First-principles data

InGa3PSb2As (Pmm2), -3% uniaxial strain along [001]
functional: HSE06
volume: 26 Å³/atom

AlAsGa4Sb4 (Imm2)
functional: PBEsol+SOC
volume: 27 Å³/atom

Al2Co3Cu (P4mm), ε_biax = -3% in the (001) plane
functional: PBEsol
volume: 11 Å³/atom

B33 NiTi (Cmcm)
functional: HSEsol
volume: 13 Å³/atom
measured: NiTi (P21/m): volume 13.70 Å³/atom (diffraction)